HSE06 run on kesterite-type Cu2ZnSnSe4 finished: theoretical E_gap = 0.88 eV; vs lab value: band gap = 1.0 eV (direct)
r²SCAN run on TiNiZn2 [Fm-3m], (100) surface, no spin finished: surface formation energy = 1.56 J/m²
r²SCAN run on La16CuSi11 [P-4] finished: formation energy per atom = -0.69 eV/atom
r2SCAN+U run on BiMnVO5 [P-1], (100)-oriented surface finished: ionisation energy = 4.83 eV
r²SCAN run on Cu3Au-type Mn3Ge finished: energy of the FM state above the lowest magnetic order (collinear or noncollinear) = 239 meV per magnetic atom
HSE06 run on BaTa2O6 [Pmc2_1] finished: total magnetic moment per atom = 0.00 μB per atom
DD-r2SCANH with spin-orbit coupling run on InAlSb2 [P-4m2] finished: theoretical E_gap = 1.13 eV
r²SCAN run on ZrAu3 [Pmmn] finished: B0 = 159 GPa
r²SCAN run on MoSi15C16 [I-43m] finished: theoretical E_gap = 0.59 eV
the study of adsorption in HSE06+D4 (starting from r2SCAN's structures) run on Be4TeO7 [F-43m], (110)-oriented surface finished: adsorption energy E_ads of H2O calculated using HSE06 with the D4 dispersion correction = -1.57 eV
r²SCAN run on Mg2ScCr3S8 [R-3m] finished: formation energy per atom = -1.44 eV/atom
DD-r2SCANH with spin-orbit coupling run on Cd4BeTe5 [I-4] finished: excess of the smallest direct bandgap over the fundamental bandgap at the DD-r2SCANH level = 0.00 eV
r²SCAN run on Gd2Si2O7 [P2_1/c], N interstitial (N_i) finished: change in total cell magnetisation on addition of one nitrogen atom = 1 μ_B
r²SCAN run on Sc6NiSb2 [P-62m], (10-10) surface finished: surface formation energy = 1.12 J/m²
r²SCAN run on Y4AsTe3 [Cmmm] finished: atomic volume = 28.3 Å³/atom
r²SCAN run on NiAs-type TiS finished: atomic volume = 14.8 Å³/atom; vs lab value: volume = 15.18 Å³/atom (diffraction)